PBEsol predicts that Cd2YBiO4Br2 [Pm, no. 6] has a K0 of 35 GPa.
PBE predicts that a 2D sheet of ordered GaTe0.5Se0.5 [R3m, no. 160] (3 layers) has a calculated VBM–CBM gap of 0.6 eV. In the lab, GaTe0.5Se0.5 (alloy, monoclinic, C2/m) shows a band gap of 1.8 eV (nanostructure, photoluminescence).
BLYP gives the (010) surface plane of disilicon carbide (Si2C) [C2221, no. 20] (7.3 Å film) (remark: doubtful: the cells may differ in a second way, such as a distortion that only some of them made, so their differences needn't come from the stated change) an electron work function of 4.2 eV.
optB88-vdW predicts that a 2D sheet of ordered W0.5Mo0.5Te2 [Pmn21, no. 31] (1 layer) has a D(E) averaged from about 0.2 eV below to about 0.2 eV above EF of 0.189 states/eV per atom.